DFT results

Q: What does PBEsol give for ordered Mg₀.₅Zn₀.₅O (P3m1, trigonal) (+3% (0001) biaxial strain, out-of-plane dimension fixed)?
A: The theoretical E_g is 1.6 eV.
Experimentally, Mg0.5Zn0.5O (alloy, P63mc) has a band gap of 4.5 eV (film).